DFT results

At the optB88-vdW level, AlB3N3P in Imm2 shows a reciprocal of the direction-averaged inverse hole effective mass of 0.572 m0.
According to PBE, AuCo₄In₃ in P-6m2 (at 5 GPa) has an average DOS within approximately ±0.2 eV of the Fermi level of 0.965 states/eV per atom, a spin polarization P close to the Fermi level of -62.50 % and a maximum spin magnetic moment on a single atom of 1.856 Bohr magnetons.
According to PBE+D3, Bi₂Se in P-3m1 (+3.6% uniaxial strain along [11-20], other dimensions held) has an applied uniaxial stress (σ > 0 for tension) of 1.683 GPa.
According to r2SCAN, rock-salt LiBr in Fm-3m (at 0.5 GPa) has a cell volume per atom of 20 Å3/atom. In the lab, LiBr (Fm-3m) at ambient pressure shows a volume of 20.81 Å³/atom (diffraction).
According to optB86b-vdW, PbGeSeS₃ in P1 (remark: doubtful) has an electron effective mass m* of 0.21 m0.
According to LDA, WMo₃Te₈ in Imm2 (-2.4% uniaxial strain along [010]) (remark: doubtful) has an electron effective mass m* of 0.49 m0.
At the PBE+U level, K₃Co₂F₉ in P6₃/mmc shows a cell volume per atom of 15 Å3/atom.
According to PBE, InCu₇O₄ in C2/m has a cell volume per atom of 15 Å3/atom.
At the PBE+U level, Sr₅V₂Cr₃O₁₄ in P1 shows a magnetization M of 0.1 μ_B/atom.
According to PBEsol, ZnSiO₃ in R32 (-1% uniaxial strain along [0001]) has a calculated E_gap of 3.2 eV.
According to PBEsol, HfZrO₄ in P2₁ (remark: doubtful) has a reciprocal of the direction-averaged inverse hole effective mass of 2.622 m0.
At the MACE-MPA-0 (machine-learned potential) level, InGa3AlAs5 in C2 (C2 order with 50% unlike pairs) shows a speed of sound (longitudinal, polycrystalline) of 4.493 km/s, a transverse wave speed cT in a polycrystalline solid of 2.382 km/s and a Debye characteristic temperature from elastic data of 271.8 K.
At the PBE level, Na₂CuClBr₂ in P3m1 shows a cell volume per atom of 23 Å3/atom.
According to MACE-MPA-0 (machine-learned potential), ZrO₂ in P4₂/nmc has a formation energy from the elements of -3.5 eV per atom. In experiments on ZrO2 (baddeleyite, P21/c), the formation enthalpy is -258.2 kcal/mol.
According to PBE, Si3C5 in P-43m (-0.75% biaxial strain in the (001) plane) has a cell volume per atom of 9 Å3/atom.
According to HSE06, Cu₃N in Pm-3m (-2.4% uniaxial strain along [001]) has a calculated minimum direct energy gap of 1.535 eV. In experiments on Cu3N (cubic anti-ReO3, Pm-3m), the smallest direct gap is 1.68 eV (film, 300 K, FTIR transmission and reflection).
According to MACE-MPA-0 (machine-learned potential), alpha-LiBi (+0.8% uniaxial strain along [100]) (remark: without LO-TO splitting) has a highest phonon wavenumber at q = 0 (without LO–TO splitting) of 237 cm-1.
At the HSE06 level, tetragonal PbTiO₃ shows a calculated E_gap of 3.0 eV.
At the MS2 level, Zn₄TeSeS₂ in Cm shows an electron effective mass m* of 0.16 m0.
According to rev-vdW-DF2, WMoTe₄ in P-3m1 (-0.75% biaxial strain in the (0001) plane) has an out-of-plane strain normal to (0001) of 0.373 %.
At the r2SCAN level, NaSb in Fm-3m shows a formation energy from the elements of 0.2 eV per atom. When NaSb (P21/c) is measured, the formation enthalpy is -66.2 kJ/mol (at 298 K).
According to MACE-MPA-0+D3(BJ) (machine-learned potential), Y₂In₂AlN₅ in R-3m has a formation energy from the elements of -0.9 eV per atom.
At the PET-OMat-S (machine-learned potential) level, ScGaN₂ in P4/mmm (+3% biaxial strain in the (001) plane) shows a cell volume per atom of 11 Å3/atom.
According to PBE, GeSn5N8 in Pm has a Debye characteristic temperature from elastic data of 322.8 K.